Simulation summary

- CrHfAs2 [P-3m1], -1% biaxial strain in the (0001) plane: LDA magnetic moment 0.0 μB per atom
- AgVZn2 [P4/mmm], in the unit cell of VAgAl2: PBEsol resistivity times mean free path, ρλ (in the basal plane) 10.63 10⁻¹⁶ Ω m², resistivity times mean free path, ρλ (along c) 13.89 10⁻¹⁶ Ω m²
- Li2InAlTe4 [I-4]: HSE12 electron effective mass 0.50 electron masses
- ordered In0.25Al0.75P [P3m1], shear strain of +4.5% between the [0001] and [1-100] directions: LDA calculated band gap 1.3 eV
- Li2ZnBrCl3 [Cm]: SG4 static dielectric constant 5
- Cd2SnO4 [Pbam], +1.5% uniaxial strain along [001]: GW (G₀W₀@HSE06) calculated smallest direct gap 2.181 eV
- hexagonal Si2V: r²SCAN density of states within about 0.2 eV of the Fermi level 0.541 states/eV per atom
- CaO3Sr2 [P-3m1], (0001) biaxial strain, ε = -1%: M06 calculated band gap 5.6 eV
- ordered MoOI0.5Br1.5 [P1]: HSE06 (remark: doubtful: it includes the strain energy of another functional's geometry) formation energy -1.0 eV per atom
- Zn7Se4S2Te [Cm]: Stillinger-Weber (force field) shear modulus (Hill average) 33.14 GPa, Young's modulus (Hill average) 87.13 GPa, highest zone-centre vibration of the computed cell 433.4 cm⁻¹, energy of mixing from Zn7Se6Te and Zn7S6Te in the Imm2 structure 2.966 meV/atom, Poisson's ratio (Hill average) 0.315, longitudinal speed of sound in a polycrystal 4.945 km/s
- CoFeGaV [F-43m]: LDA volume 11 Å³ per atom
- MgLaZn2Ge2 [P-3m1]: SevenNet-l3i5 (machine-learned potential) volume 20 Å³ per atom
- NbP2 [C2/m], under uniaxial strain of +3.6% in the [010] direction: r²SCAN+rVV10 calculated band gap 0.0 eV
- AgRuScY [P4mm]: r²SCAN resistivity times mean free path, ρλ (in the basal plane) 16.67 10⁻¹⁶ Ω m², resistivity times mean free path, ρλ (along c) 9.075 10⁻¹⁶ Ω m²
- FePd3 [R-3m]: r²SCAN magnetic moment 1.1 μB per atom; vs experiment: FePd3 (Pm-3m): saturation moment per atom = 1.147 μB (experimental moment per unit cell)
- La2Pd2GeAs [P-6m2], at 1 GPa: r²SCAN density of states within about 0.2 eV of the Fermi level 0.530 states/eV per atom
- NbRb3Se3Te [R3m]: MACE-MPA-0 (machine-learned potential) volume 39 Å³ per atom
- As2Fe2O7 [C2/m]: HSE06 (remark: doubtful: it relaxed to a cell whose proportions differ from the given one's by over 8%) magnetic moment 0.7 μB per atom
- ordered CdS0.2Se0.8 [I4/mmm]: PBEsol formation energy -0.5 eV per atom
- ordered GeS0.2Se0.8 [I4/mmm]: MACE-MPA-0 (machine-learned potential) elastic constant C44 17.87 GPa, Poisson's ratio (Hill average) 0.276, longitudinal speed of sound in a polycrystal 4.442 km/s, transverse speed of sound in a polycrystal 2.471 km/s, elastic Debye temperature 291.3 K
- Hf2TaNbC4 [I4/mmm]: PET-OMat-S (machine-learned potential) volume 12 Å³ per atom
- ordered In0.25Ga0.75Te0.75Se0.25 [P3m1], (0001) biaxial strain, ε = +0.75%: rVV10 (remark: without LO-TO splitting) highest zone-center phonon 263 cm⁻¹
- O4ScTa [P2_1/c]: PBEsol electron effective mass 0.65 electron masses
- MgMoN2 [P63/mmc], +2% biaxial strain in the (0001) plane: PBEsol strain normal to the (0001) plane -0.652 %
- Br2Cl4K2S [I4/m]: r²SCAN electron effective mass 0.55 electron masses
- V2B3 [Cmcm], +2% biaxial strain in the (001) plane: MACE-MPA-0 (machine-learned potential) volume 9 Å³ per atom; vs experiment: unstrained V2B3 (Cmcm): volume = 8.41 Å³/atom (diffraction)
- ordered In0.25Al0.75Sb0.5As0.5 [R3m]: WC calculated band gap 0.2 eV
- BaILuO6 [P312], (0001) biaxial strain, ε = +2%: HSE06 lowest optical phonon at the zone centre (negative if imaginary) 83.77 cm⁻¹
- Cu3Rh [P-6m2]: r²SCAN density of states within about 0.2 eV of the Fermi level 0.675 states/eV per atom, mean Fermi velocity 4.652 10⁵ m/s, Drude plasma energy (mean over directions) 7.194 eV, Drude plasma energy (in the basal plane) 7.700 eV, Drude plasma energy (along c) 6.056 eV, resistivity times mean free path, ρλ (mean over directions) 7.008 10⁻¹⁶ Ω m²
- Br6IrK2Li [P-3m1]: HSE06 calculated smallest direct gap 3.083 eV
- Ag3NbSeTe3 [R3m]: AM05 formation energy -0.1 eV per atom
- MoTlOCl4 [C2]: r²SCAN calculated band gap 0.8 eV